Simulation summary

wurtzite zinc sulfide in P6_3mc / DFT (LDA) / electron band mass 0.17 m_0; vs experiment: electron mass = 0.28 m_e (experimental value quoted from Madelung's 1992 compilation)
α-gallium nitride, under uniaxial strain of -1% in the [11-20] direction / DFT-PBE / mean atomic volume 11.7 A^3/atom; vs experiment: unstrained GaN (P63mc): volume = 11.52 Å³/atom (diffraction)
Al5BN6 in R3, +1% biaxial strain in the (0001) plane / PET-OMAD-S (machine-learned potential) / mean atomic volume 9.7 A^3/atom
ordered W0.75Mo0.25O3 in P4mm, (001) biaxial strain, ε = -1% / DFT-PBEsol / computed energy band gap 0.15 eV
TaSi2C3 in P3m1, (0001) biaxial strain, ε = -0.8% / rSCAN / density of electronic states g(E) within roughly 0.4 eV on either side of the Fermi level 0.194 states/eV per atom
GaAlCdS4 in I-4, ε_biax = -3% in the (110) plane, all other strains zero / rev-vdW-DF2 / electron band mass 0.24 m_0
Pd6GeSi2 in P-6, under uniaxial strain of -2.25% in the [0001] direction / DFT-PBE / mean atomic volume 14.7 A^3/atom
Ti3Zr4HfSi8 in Pm / DFT-PBE / E_f -0.84 eV/atom
SnIn2Cd3O8 in Cm / SevenNet-l3i5+D3(BJ) (machine-learned potential) / mean atomic volume 14.6 A^3/atom
Sn4S5Se3 in Cm, -0.5% biaxial strain in the (001) plane / DFT-PBEsol / electron band mass 0.36 m_0
EuPd2Ge2 in P4/nmm, +1.5% biaxial strain in the (110) plane / DFT-PBE / net magnetization 1.38 μB/atom
ZnCu2SiTe4 in I-42m, under an applied pressure of 4 GPa / DFT-PBEsol / hole effective mass (harmonic mean over directions) 0.152 m_0
WLa2O6 in I-42m, (001) biaxial strain, ε = +2% / CHGNet 0.3.0 (machine-learned potential) / mean atomic volume 17.2 A^3/atom; vs experiment: unstrained WLa2O6 (Pmn21): volume = 15.04 Å³/atom (298 K, diffraction)
tetragonal Ruddlesden-Popper Hf2Sr3O7 / DFT-r2SCAN / mean atomic volume 14.6 A^3/atom
Pt3CoGeSi3 in Pm, (010) biaxial strain, ε = +2% / DFT-PBE / first-shell Ge bond distance (max.) 2.777 angstrom / lattice strain Δd/d_0 of the (010) planes -2.294 %
InPdSi in I4mm / DFT-PBEsol / density of electronic states g(E) within roughly 0.2 eV on either side of the Fermi level 0.414 states/eV per atom